Computed values

ReCu2Cl6 (R-3) was studied in rVV10 (remark: not the ground state), where its average volume per atom equals 21.9 Å^3/atom. W2MoSi4Ge2 (C2) (-3.6% biaxial strain in the (001) plane) was studied in PET-OMAD-S (machine-learned potential), where its average volume per atom equals 13.2 Å^3/atom. Within GFN1-xTB (tight binding), GeSi2C2 (R3m) (at 3 GPa) is found to have an average volume per atom of 13.8 Å^3/atom. Within GGA-PBEsol, ε-Bi<sub>2</sub>O<sub>3</sub> is found to have an average volume per atom of 17.5 Å^3/atom. Measurements on it find a volume of 17.62 Å³/atom (293 K, diffraction). TiZrPb<sub>2</sub>O<sub>6</sub> (P4/mmm, tetragonal) (P4/mmm before relaxation) was studied in LAK, where its average volume per atom equals 13.7 Å^3/atom. gray tin (Sn) was studied in GGA-PBE, where its average volume per atom equals 36.7 Å^3/atom. Experiment gives Sn (Fd-3m) a volume of 34.19 Å³/atom (diffraction). Within PET-OMat-S (machine-learned potential), GaRhLi<sub>2</sub> (F-43m, cubic) ((001) in-plane biaxial strain of -1.5%) is found to have an average volume per atom of 13.4 Å^3/atom. In experiments on unstrained GaRhLi2 (F-43m), the volume is 13.72 Å³/atom (diffraction). Ti<sub>3</sub>Nb<sub>2</sub>N<sub>5</sub> (I4/mmm, tetragonal) was studied in LDA, where its average volume per atom equals 9.6 Å^3/atom. NiIr (Cmmm, orthorhombic) was studied in r²SCAN, where its average volume per atom equals 12.9 Å^3/atom. Within r²SCAN, NbHf<sub>3</sub>O<sub>8</sub> (Pm-3m, cubic) ((001) in-plane biaxial strain of +3%) is found to have an average volume per atom of 11.1 Å^3/atom. monoclinic VLiO<sub>3</sub> (C2/c, monoclinic) (-3% axial strain in the [001] direction) was studied in PET-MAD-S 1.6 (machine-learned potential), where its average volume per atom equals 11.5 Å^3/atom. WO3 (Pm-3m) (-0.5% uniaxial strain along [110]) was studied in GGA-PBEsol, where its average volume per atom equals 13.7 Å^3/atom. When unstrained WO3 (P21/c) is measured, the volume is 13.24 Å³/atom (diffraction). SnSiGe2 (Pm) (-1% uniaxial strain along [001]) was studied in GGA-PBEsol, where its average volume per atom equals 24.5 Å^3/atom. Within PET-OMat-S (machine-learned potential), NiPtRu<sub>2</sub> (P2/m, monoclinic) (at 5 gigapascals) is found to have an average volume per atom of 13.4 Å^3/atom. Within PET-OMat-S (machine-learned potential), In<sub>6</sub>N<sub>2</sub>As<sub>3</sub>Sb (P3m1, trigonal) (-2% axial strain in the [11-20] direction) is found to have an average volume per atom of 25.6 Å^3/atom. AlLu<sub>2</sub>LaO<sub>6</sub> (Pmn2<sub>1</sub>, orthorhombic) was studied in r²SCAN, where its average volume per atom equals 13.2 Å^3/atom. Re<sub>2</sub>GaCsO<sub>6</sub> (P4/mmm, tetragonal) ((001) in-plane biaxial strain of -3%) was studied in PET-OMat-S (machine-learned potential), where its average volume per atom equals 13.1 Å^3/atom. Within Stillinger-Weber (force field), HgCdTe<sub>2</sub> (P3m1, trigonal) (-1% axial strain in the [11-20] direction) is found to have an average volume per atom of 33.7 Å^3/atom. Within GGA-PBE, GeScSbTe4 (I-4m2) is found to have an average volume per atom of 31.2 Å^3/atom. Within PET-MAD-S 1.6 (machine-learned potential), AuLi<sub>3</sub> (Fm-3m, cubic) is found to have an average volume per atom of 15.3 Å^3/atom. In the lab, AuLi3 (Fm-3m) shows a volume of 15.64 Å³/atom (diffraction). Within GGA-PBEsol, L10 NiFe (P4/mmm) (+2% uniaxial strain along [001]) is found to have an average volume per atom of 10.8 Å^3/atom. In experiments on unstrained NiFe (P4/mmm), the volume is 11.49 Å³/atom (diffraction). Within GGA-PBEsol, Mg<sub>3</sub>PbS<sub>2</sub>Se<sub>2</sub> (Cmmm, orthorhombic) is found to have an average volume per atom of 21.1 Å^3/atom. Within rev-vdW-DF2, 1T-HfSe2 (P-3m1) is found to have an average volume per atom of 25.3 Å^3/atom. GaCuSi (P4<sub>2</sub>/mmc, tetragonal) was studied in GGA-PBE, where its average volume per atom equals 16.4 Å^3/atom.